Calculations on monoclinic W5Mo2C7 (Cm) (uniaxial [001] strain of +2.4%) with PET-OMAD-S (machine-learned potential) yield a ΔE vs. the undeformed cell of 10.39 meV/atom and a tension-positive uniaxial stress of 13.44 GPa. Calculations on NiFe (P-6m2) with LAK yield a V/N of 11.9 A^3/atom. Experiment gives NiFe (P4/mmm) a volume of 11.49 Å³/atom (diffraction). With GW (G₀W₀@LDA), we obtain for NaCl-type CsBr a theoretical min. direct gap of 6.596 eV. As measured, CsBr (CsCl type, Pm-3m) has a band gap of 7.3 eV (mostly low-temperature values). With GGA-PBEsol, we obtain for FeSbS (P21/c) a lattice constant a of 5.974 angstrom, a unit-cell parameter b of 5.843 angstrom, a lattice parameter c of 5.960 angstrom, a theoretical density of 7.260 g/cm³, a mean nearest-neighbour (NN) spacing of 2.293 angstrom and a conventional-cell β of 112.8 deg. In experiments on it, a = 6.049, b = 5.934, c = 6.051 Å (single crystal, single-crystal X-ray diffraction, on the paper's own axes) and the density is 6.72 g/cm³ (gudmundite, mineral, specific gravity). Calculations on a two-dimensional structure of HgBr2 with HSE06 hybrid DFT yield an electron affinity (EA) of 4.44 eV. With GGA-PBE, we obtain for rhombohedral CsMnCl3 (R-3m) (remark: not the ground state) a theoretical band gap of 1.13 eV. Calculations on hexagonal ordered NiP0.5As0.5 (P-6m2) (+2% (0001) biaxial strain) with PET-OMAD-S (machine-learned potential) yield a lowest optical-branch frequency at the BZ center (negative for an imaginary mode) of 112.9 1/cm. Calculations on a two-dimensional structure of In6TeS2Se3 with HSE06@PBE (remark: doubtful) yield a valence band maximum below the vacuum level of 6.33 eV. Calculations on tetragonal Ca2ZrTiO6 (P4mm) with GGA-PBEsol yield a static dielectric constant of 25.9. With PBE+U, we obtain for tetragonal Hf2ZrTiO8 (P-42m) a theoretical band gap of 3.54 eV. With GGA-PBEsol, we obtain for tetragonal ordered InCl0.75Br0.25 (P4/mmm) a V/N of 26.7 A^3/atom. With r²SCAN+D3(BJ), we obtain for CuI (P3m1) (+1% biaxial strain in the (0001) plane) a theoretical band gap of 2.16 eV. As measured, unstrained CuI (F-43m) has a band gap of 2.95 eV (298 K). With GGA-PBE, we obtain for alpha-Si3N4 (P31c) (-1% (10-10) biaxial strain) a theoretical min. direct gap of 4.693 eV. Experimentally, unstrained Si3N4 (P31c) has an optical gap of 5.6 eV (powder, diffuse reflectance edge). With PET-OMat-S (machine-learned potential), we obtain for rhombohedral GaAlAsSb (R3m) (uniaxial [0001] strain of -1%) a ΔE vs. the undeformed cell of 0.813 meV/atom and a tension-positive uniaxial stress of -0.998 GPa. With r2SCAN meta-GGA, we obtain for tetragonal NbNi4 (I4/m) an average DOS within approximately ±0.2 eV of the Fermi level of 1.039 states/eV per atom. With PET-MAD-S 1.6 (machine-learned potential), we obtain for Pb2SnHg2S5 (R3m) (remark: without LO-TO splitting) a highest optical phonon frequency at Γ of 230 1/cm.